* Fe5O12Y3 (space group Ia-3d): r2SCAN+U formation enthalpy -2.58 eV atom⁻¹; vs experiment: formation enthalpy -4980 kJ/mol (cubic garnet, powder, 298 K, oxide melt drop solution calorimetry)
* C14H18N4O4 (space group P21/c): r2SCAN+rVV10 valence-band separation Ev1 − Ev2 0.00 eV